* Mo$_3$Ru$_3$P$_2$ [Pm, No. 6]: DFT-PBEsol formation energy -0.17 eV/atom
* TiWAlC [P$\bar{3}$m1, No. 164]: DFT-r2SCAN density of states within about 0.4 eV of the Fermi level 0.336 states/eV per atom
* RbCuTaN2 [P-4m2]: vdW-DF-cx volume 17.7 Å³/atom
* CoAu$_2$AgSn$_4$ [P2/m, No. 10], under uniaxial strain of +1% in the [010] direction, other dimensions fixed: DFT-PBEsol density of states within about 0.2 eV of the Fermi level 0.546 states/eV per atom, spin polarisation near the Fermi level -5.15 %, largest spin moment on one atom 0.331 μB, energy relative to the unstrained cell 0.825 meV/atom, uniaxial stress, positive in tension 1.314 GPa
* ScIrSi3 [I4mm], +4.5% uniaxial strain along [110], other dimensions held: DFT-PBEsol mean distance to the nearest neighbour 2.454 Å, shortest distance from Si to its first shell of neighbours 2.302 Å, longest distance from Si to its first shell of neighbours 2.547 Å
* GeSi$_2$O$_6$ [C222, No. 21], 9 GPa: DFT-r2SCAN (remark: doubtful) hole mass (harmonic mean over directions) 2.381 m_e
* δ-TaN [Fm-3m]: DFT-PBEsol density 15.41 g/cm³, mean distance to the nearest neighbour 2.190 Å, lattice constant a 4.380 Å, mean distance from the Ta site to its 6 nearest neighbours 2.190 Å; vs observed: density 15.6 g/cm³ (δ, fcc), a = 4.336 Å (δ, fcc)
* Pd$_2$Ni$_3$ [C2/m, No. 12], NM calculation: WC volume 12.2 Å³/atom
* K$_2$TaNbO$_6$ [R3m, No. 160], -2.25% isotropic strain within the (0001) plane: DFT-r2SCAN mean electron effective mass 0.47 m_e
* HfTaNiSi$_2$ [I$\bar{4}$m2, No. 119]: DFT (LDA) density of states within about 0.2 eV of the Fermi level 0.873 states/eV per atom
* HfZrTa$_2$Si$_4$ [Pm, No. 6]: DFT-PBE density of states within about 0.2 eV of the Fermi level 0.412 states/eV per atom
* anti-CdCl2-type Cs$_2$O, -1% isotropic strain within the (0001) plane: PET-OMat-S (machine-learned potential) volume 35.8 Å³/atom; vs observed: unstrained Cs2O (R-3m): volume 33.10 Å³/atom (diffraction)
* Al5BN6 [R3]: HSE06@PBE theoretical smallest direct gap 5.780 eV
* PTaO$_4$ [Cmmm, No. 65]: MACE-MPA-0 (machine-learned potential) volume 10.3 Å³/atom
* Nb$_2$O$_5$ [Pmm2, No. 25], (010) in-plane biaxial strain of +1.6%, no out-of-plane cell relaxation: DFT-PBEsol mean in-plane stress, positive in tension 8.131 GPa
* 2H-SiC: GFN1-xTB (tight binding) energy relative to the Imm2 structure -434.5 meV/atom
* B$_2$PN [P$\bar{4}$m2, No. 115], -2.4% isotropic strain within the (001) plane: DFT-PBEsol lattice constant a 2.817 Å, lattice constant c 4.181 Å, density 3.334 g/cm³, mean distance to the nearest neighbour 1.704 Å, shortest distance from N to its first shell of neighbours 1.647 Å, longest distance from N to its first shell of neighbours 1.647 Å
* NbWS$_2$Se$_2$ [P$\bar{6}$m2, No. 187], under uniaxial strain of +3% in the [0001] direction, other dimensions fixed: GFN1-xTB (tight binding) theoretical band gap 0.00 eV
* ScNbPS2 [R3m], -1.5% biaxial strain in the (0001) plane, other dimensions held: optB88-vdW density of states within about 0.2 eV of the Fermi level 0.453 states/eV per atom, energy relative to the unstrained cell 5.184 meV/atom, mean in-plane stress, positive in tension -2.989 GPa
* HgSiN$_2$ [R3m, No. 160]: TPSS (remark: doubtful) density of states within about 0.2 eV of the Fermi level 0.076 states/eV per atom
* ordered Ga$_{0.25}$Al$_{0.75}$N [Cm, No. 8], -0.75% isotropic strain within the (001) plane: DFT (LDA) theoretical band gap 3.83 eV; vs observed: Ga0.25Al0.75N (alloy, wurtzite, P63mc): band gap 5.25 eV (film, 300 K, deep-UV photoluminescence)
* WSTe [P$\bar{6}$m2, No. 187]: PBE+D3(BJ) volume 20.4 Å³/atom
* AuAg$_2$Cu$_2$In$_7$ [P2, No. 3]: DFT-PBEsol formation energy -0.03 eV/atom
* SnC7 [P-43m]: GFN1-xTB (tight binding) theoretical band gap 2.84 eV